Calculated properties

Formula & Space group & System & Theory & Remark & Result & experimental value \\
\hline
LiLaMo6Se6S2 & P1 & - & r2SCAN+rVV10 & - & formation energy -1.0 eV/atom & - \\
Ca$_{4}$LaCu$_{4}$O$_{8}$Cl$_{2}$ & I4/mmm & - & r2SCAN+rVV10 & - & mean surface energy of the equilibrium shape 0.59 J/m²; share of the equilibrium shape on its main form of face 65 %; elongation of the equilibrium shape 1 & - \\
Tb$_{2}$MoSi$_{2}$ & C2/m & (20-1)-oriented surface & DFT (r2SCAN) & - & surface energy 1.2 J/m2 & - \\
Ba$_{5}$V$_{3}$O$_{13}$ & P6$_{3}$/m & - & r2SCAN+U & - & formation energy -3.0 eV/atom & - \\
Sn$_{7}$Ge$_{9}$O$_{24}$ & R3 & - & r2SCAN+rVV10 & no self-trapped carrier was found & hole self-trapping energy 0.00 eV & - \\
Y5NiBi2 & Pnma & - & DFT-PBEsol & - & magnetic moment 0.0 μB/atom & - \\
LuSc$_{22}$MoSe$_{24}$S$_{24}$ & P1 & (011)-oriented surface & DFT (r2SCAN) & - & surface energy 0.3 J/m2 & - \\
Pb$_{3}$UO$_{6}$ & C2/c & - & DFT-PBEsol & - & volume 18 Å³/atom & Pb3UO6 (Pnma): volume 17.39 Å³/atom (diffraction) \\
Cd4Se3S & Pmn21 & - & DD-r2SCANH with spin-orbit coupling & - & excess of the least direct gap over the band gap by DD-r2SCANH 0.00 eV & - \\
FrAl$_{2}$SbTe$_{2}$ & P-4m2 & - & r2SCAN+D4 & - & shear modulus 20 GPa; Young's modulus 49 GPa & - \\
SrIr$_{4}$Ga$_{3}$Bi & P4/nmm & - & DFT (r2SCAN) & - & density 13.19 g/cm³; energy above competing phases 105 meV/atom; cohesive energy 4.98 eV/atom; states at Fermi level 0.39 per eV per atom & - \\
Li$_{7}$TlAg$_{32}$F$_{40}$ & P4 & - & DFT (r2SCAN) & - & formation energy -1.5 eV/atom & - \\
Ru$_{2}$AsP & P2$_{1}$/m & - & r2SCAN+rVV10 & - & volume 14 Å³/atom & - \\
CdInPSe & R3m & - & r2SCAN+rVV10 & - & density 5.22 g/cm³; energy above competing phases 18 meV/atom; cohesive energy 3.08 eV/atom & - \\
Ti2Si & Immm & (010) surface & DFT (r2SCAN) & - & work function 4.7 eV & - \\
Ba$_{2}$CuH$_{5}$ & Ama2 & - & the study of doping limits (r2SCAN+rVV10, against HSE06's band edges) & - & n-type doping limit below the conduction-band bottom 0.49 eV & - \\
Co$_{2}$V$_{2}$O$_{7}$ & P2$_{1}$/c & - & r2SCAN+U & - & bulk modulus 109 GPa & - \\
Ba$_{3}$Ga$_{3}$Ti$_{2}$NbO$_{14}$ & P321 & - & DFT-PBEsol & - & bulk modulus 87 GPa & - \\
Cs$_{2}$Cu$_{3}$InTe$_{4}$ & C2/c & - & r2SCAN+rVV10 & - & calculated least direct gap 1.14 eV & - \\
CsGaC$_{9}$SbTe & Cm & - & r2SCAN+rVV10 & - & volume 19 Å³/atom & - \\
Ag$_{15}$HgCd$_{8}$Ge$_{7}$BSe$_{32}$ & P1 & (011)-oriented surface & DFT (r2SCAN) & may be polar & surface energy 0.3 J/m2 & - \\
RbAg2NbS4 & I-42m & - & hybrid DFT (HSE06) & - & calculated band gap 1.5 eV & - \\
Li$_{2}$Ca$_{2}$Mg$_{2}$Sn$_{2}$Te$_{7}$ & R-3m & - & DFT (r2SCAN) & - & shear modulus 24 GPa; Young's modulus 61 GPa & - \\
KBa$_{5}$SiAsO$_{2}$ & Pmc2$_{1}$ & - & hybrid DFT (HSE06) & - & calculated band gap 0.6 eV & - \\